{"compound": "orthorhombic Sn4Ir(110) slab", "space_group": "Ccce", "system": "film 5.6 angstroms in thickness", "method": "WC", "remark": "doubtful: it includes the strain energy of another functional's geometry", "surface energy [J m⁻²]": 0.68}
{"compound": "monoclinic Ga4PN3", "space_group": "Cm", "method": "r2SCAN meta-GGA", "density [g/cc]": 5.290, "⟨dNN⟩ [Å]": 1.834, "length of lattice vector a [Å]": 11.58, "lattice parameter b [Å]": 3.337, "c [Å]": 5.802, "angle β between the conventional lattice vectors a and c [deg]": 99.80}
{"compound": "cubic Si4GeC3", "space_group": "P-43m", "system": "neutral Si-on-C antisite (SiC), vs. pure elements, 32 atoms/cell", "method": "PET-OMAD-S (machine-learned potential)", "E_f [eV]": 0.57}
{"compound": "MoSTe", "space_group": "P3m1", "system": "N substituting for S (site 4 of 4), 25% N", "method": "PBE0", "computed HOMO-LUMO gap [eV]": 0.000}
{"compound": "rhombohedral CrNaSSe(11-20) slab", "space_group": "R3m", "system": "film 7.4 angstroms in thickness", "method": "DFT (PBE)", "ionization energy [eV]": 4.11}
{"compound": "hexagonal La2O3", "space_group": "P-3m1", "method": "DFT (PBE)", "cell volume per atom [Å^3/atom]": 16.8, "experiment": "La2O3 (Ia-3): volume = 18.62 Å³/atom (diffraction)"}
{"compound": "GeSiO4", "space_group": "Pc", "system": "(010) surface, 21.2 Å film", "method": "DFT (PBEsol)", "surface energy [J m⁻²]": 1.52}
{"compound": "AlSb", "space_group": "F-43m", "system": "(110) surface, 8.8 Å film", "method": "r2SCAN meta-GGA", "⟨dNN⟩ [Å]": 2.658, "slab thickness between the outermost nuclei [Å]": 7.111, "shortest interatomic distance d_min [Å]": 2.646}
{"compound": "trigonal CeOS", "space_group": "P3m1", "method": "MACE-MPA-0+D3(BJ) (machine-learned potential)", "C11 [GPa]": 130.4, "C12 [GPa]": 48.24, "C13 [GPa]": 22.17, "C33 [GPa]": 66.44, "C44 [GPa]": -6.48}
{"compound": "orthorhombic Pb2SnS3(001) slab", "space_group": "Immm", "system": "film 12.4 angstroms in thickness", "method": "PET-OMAD-S (machine-learned potential)", "surface energy [J m⁻²]": 0.36}
{"compound": "FeWCoNi", "space_group": "Cmme", "method": "MACE-MPA-0 (machine-learned potential)", "cell volume per atom [Å^3/atom]": 11.8}
{"compound": "triclinic AlB5N5As", "space_group": "P1", "method": "HSE06 hybrid DFT", "computed bandgap [eV]": 0.00}